Simulation summary

Task: estimate the r2SCAN result for tetragonal MnNb4Pt5 in P4/mmm.
Answer: volume 15.9 Å³ per atom

Task: estimate the r2SCAN result for tetragonal GeMg2SiSr in I4mm.
Answer: volume 22.9 Å³ per atom

Q: What does r2SCAN+U+rVV10 give for tetragonal Fr2I5Ni in I4mm?
A: The volume is 45.5 Å³ per atom.

Q: What does r2SCAN+rVV10 give for Cs2HgSn3Se8 in P212121?
A: The volume is 33.4 Å³ per atom.
When it is measured, the volume is 33.20 Å³/atom (293 K, diffraction).

Task: estimate the r2SCAN result for orthorhombic Y2Zn3 in Cmcm.
Answer: volume 21.4 Å³ per atom

Task: estimate the r2SCAN result for tetragonal C5CuFeN6O in I4mm.
Answer: volume 19.6 Å³ per atom

Q: What does r2SCAN give for orthorhombic Al3MgRh2 in Cmcm?
A: The volume is 17.4 Å³ per atom.

Q: What does r2SCAN+rVV10 give for orthorhombic NNdO4 in Pcca?
A: The volume is 12.2 Å³ per atom.
In the lab, NNdO4 (Pnma) shows a volume of 14.10 Å³/atom (293 K, diffraction).

Q: What does r2SCAN give for CaAuInAl in C2/m?
A: The volume is 21.7 Å³ per atom.

Task: estimate the r2SCAN result for ZnH4C4O4 in C2.
Answer: volume 10.5 Å³ per atom
In the lab, ZnH4C4O4 (C2) shows a volume of 10.35 Å³/atom (293 K, diffraction).

Task: estimate the r2SCAN+rVV10 result for hexagonal Ca2CuSb3Zn2 in P6_3/mmc.
Answer: volume 24.3 Å³ per atom

Q: What does r2SCAN give for tetragonal Ni9ScSn2 in P4/mmm?
A: The volume is 12.5 Å³ per atom.

Q: What does r2SCAN give for monoclinic BiIn7Sn5 in Cm?
A: The volume is 28.2 Å³ per atom.

Task: estimate the r2SCAN+rVV10 result for rhombohedral titanium disulfide (TiS2) in R-3m.
Answer: volume 21.2 Å³ per atom
Measurements on TiS2 (C2/m) find a volume of 39.12 Å³/atom (diffraction).

Q: What does r2SCAN give for orthorhombic AlRh5Ti2 in Pbam?
A: The volume is 13.9 Å³ per atom.

Q: What does r2SCAN give for monoclinic Pt2Zn3Zr2 in C2/m?
A: The volume is 16.9 Å³ per atom.

Task: estimate the r2SCAN result for rhombohedral GePr2Rh3 in R-3m.
Answer: volume 18.8 Å³ per atom

Q: What does r2SCAN give for monoclinic Ag2Au2Zn7 in C2/m?
A: The volume is 15.2 Å³ per atom.

Q: What does r2SCAN+rVV10 give for monoclinic BaBr6Cs5 in C2/m?
A: The volume is 45.2 Å³ per atom.

Task: estimate the r2SCAN result for cubic HfRu2V in Fm-3m.
Answer: volume 15.2 Å³ per atom

Task: estimate the r2SCAN result for LiPa3U3S8 in R-3m.
Answer: volume 22.7 Å³ per atom

Task: estimate the r2SCAN result for orthorhombic Ir3Mn2Ni3 in Pmmm.
Answer: volume 12.6 Å³ per atom

Task: estimate the r2SCAN+U result for trigonal F6FeNiRb in P312.
Answer: volume 16.4 Å³ per atom

Q: What does r2SCAN give for monoclinic Ga4Mn3 in C2/m?
A: The volume is 15.5 Å³ per atom.